Computed values

zinc blende gallium monoarsenide, +3% biaxial strain parallel to (111) | GW (G₀W₀@PBE) (remark: doubtful: the step to a band edge, which was taken from another method's bands, may not hold here) | computed band-gap energy: 0.00 eV [measured: unstrained GaAs (F-43m): band gap = 1.43 eV (bulk)]
w-BN in P63mc | PBE | shear sound speed (polycrystalline): 10.54 km s⁻¹ | Debye characteristic temperature from elastic data: 1893 K [measured: transverse speed of sound = 11450 m/s (wurtzite, orientational average, inelastic X-ray scattering), Debye temperature = 1400 K (wurtzite, 300 K)]
CdSe in Fm-3m | PBEsol | mean Fermi speed: 4.429 10⁵ m/s | energy relative to wurtzite: 91.46 meV atom⁻¹
LiZnN in F-43m, +3% biaxial strain in the (111) plane | WC | computed band-gap energy: 0.44 eV [measured: unstrained LiZnN (F-43m): band gap = 1.91 eV (at an unstated temperature)]
Ti2Cd in I4/mmm, -0.8% biaxial strain parallel to (001) | r²SCAN | density of states within about 0.2 eV of the Fermi energy: 0.527 states/eV per atom | mean Fermi speed: 3.142 10⁵ m/s | direction-averaged ωp: 3.465 eV | free-carrier plasma energy in the ab plane: 3.636 eV | Drude plasma energy ħω_p along the c axis: 3.095 eV | ρ0λ averaged over transport directions: 17.79 10⁻¹⁶ Ω m²
YAl2Si2 in P-3m1 | PBEsol | density of states within about 0.2 eV of the Fermi energy: 0.321 states/eV per atom | direction-averaged ωp: 4.680 eV | free-carrier plasma energy in the ab plane: 5.604 eV | Drude plasma energy ħω_p along the c axis: 1.707 eV | ρ0λ averaged over transport directions: 17.18 10⁻¹⁶ Ω m² | (ρλ)_ab: 12.19 10⁻¹⁶ Ω m²
TaVN in P3m1 | PET-OMat-S (machine-learned potential) | lowest Γ-point phonon frequency excluding acoustic modes (imaginary reported as negative): 131.2 cm⁻¹
Cd2SSe in P-4m2, -2.4% biaxial strain parallel to (001) | revTPSS | effective mass of electrons: 0.10 mₑ
zinc-blende InP in F-43m, -1.5% uniaxial strain along [111], other dimensions held | PBEsol | mean NN distance: 2.524 Å | d_min(P–first shell): 2.524 Å | maximum first-shell bond length around phosphorus: 2.533 Å
6H-carborundum in P63mc, +1.6% biaxial strain parallel to (11-20) | PBEsol | mean atomic volume: 10.6 Å^3/atom [measured: unstrained SiC (6-layer polytype, P63mc): volume = 10.36 Å³/atom (diffraction)]
Hg3STe2 in I-4m2 | PBEsol (remark: without LO-TO splitting) | ω_max(Γ): 211 cm⁻¹
face-centered cubic gold | SevenNet-l3i5 (machine-learned potential) | bulk modulus: 139 GPa [measured: bulk modulus = 180 GPa (fcc)]